First-principles data

2H delafossite copper indium oxide, biaxial ε_∥ = -1.2%, (0001) plane | PBE0 | calculated bandgap energy: 2.49 eV
beta-quartz silica, biaxial ε_∥ = +1%, (0001) plane | DFT (PBE) | cell volume per atom: 14.1 Å³/atom; vs measured: unstrained SiO2 (P6222): volume 13.23 Å³/atom (diffraction)
carbon (C), free-standing 2D crystal, uniaxial strain of +1.2% in the sheet plane, transverse to the shortest primitive vector | DFT (PBE) | ΔE vs. the undeformed cell: 3.285 meV per atom | 2D uniaxial stress σ (positive in tension): 4.019 N/m
Cd2AsI [R3m] | PET-OMat-S (machine-learned potential) | elastic constant C44: 3.01 GPa | Poisson's ratio (Voigt–Reuss–Hill average): 0.313
ZrNb2PdSi4 [Pm] | DFT (PBEsol) | E_form: -0.59 eV atom⁻¹
Zr3Te2S [R32], +1.6% biaxial (0001) strain at constant perpendicular cell length | BLYP | ΔE vs. the undeformed cell: 6.597 meV per atom | mean in-plane stress σ_∥ (positive = tensile): 2.701 GPa
beta-manganese dioxide, +2.4% biaxial (001) strain at constant perpendicular cell length | DFT (PBEsol) | density of states at the Fermi level: 0.239 states/eV per atom | mean in-plane stress σ_∥ (positive = tensile): 11.84 GPa
Ti2ZrPb3O9 [Pmm2], +2% biaxial (001) strain at constant perpendicular cell length | DFT (PBEsol) (remark: doubtful) | electron band mass: 1.14 mₑ